DFT (r2SCAN) run on LaFe2Ga3 (space group Cmcm) finished: formation energy per atom = -0.4 eV per atom
DFT (r2SCAN) run on monoclinic CaY4S7 (space group Cm) finished: formation energy per atom = -2.4 eV per atom
DFT (r2SCAN) run on Cu3GeCl2F6 (space group C2/m) finished: formation energy per atom = -1.7 eV per atom
r2SCAN+rVV10 run on rhombohedral TlScSeS (space group R3m) finished: formation energy per atom = -1.5 eV per atom
DFT (r2SCAN) run on Sr2Mg3AlSn4 (space group P-4m2) finished: formation energy per atom = -0.4 eV per atom
DFT (r2SCAN) run on tetragonal Y6PdZn (space group I4/mmm) finished: formation energy per atom = -0.3 eV per atom
DFT (r2SCAN) run on tetragonal La2Rh4ZnGe3 (space group P-4m2) finished: formation energy per atom = -0.9 eV per atom
DFT (r2SCAN) run on Sc4Ni2PdAg (space group R-3m) finished: formation energy per atom = -0.5 eV per atom
DFT (r2SCAN) run on triclinic Mn4Al11 finished: formation energy per atom = -0.2 eV per atom [measured: formation enthalpy = -318.1 kJ/mol, or -0.2198 eV/atom]
DFT (r2SCAN) run on Mg2Pd2Ga (space group C2/c) finished: formation energy per atom = -0.6 eV per atom
DFT (r2SCAN) run on orthorhombic BaAlSn3 (space group Cmcm) finished: formation energy per atom = -0.4 eV per atom
DFT (r2SCAN) run on triclinic K2Mo4O13 finished: formation energy per atom = -2.2 eV per atom